First-principles data

| Formula | Space group | lab value | Functional | Volume per atom [Å³ per atom] |
|---|---|---|---|---|
| Hf$_{3}$CuZn$_{2}$ | P4/mmm | - | MACE-MPA-0 (machine-learned potential) | 17.5 |
| NaCuSe | P6$_{3}$/mmc | NaCuSe (P4/nmm): volume 19.11 Å³/atom (diffraction) | HSE12 | 20.3 |
| A15 Nb$_{3}$In | - | volume 18.64 Å³/atom (diffraction) | r2SCAN+SOC | 18.7 |
| Zr4PtAu | P4/mmm | - | PET-OMat-S (machine-learned potential) | 20.7 |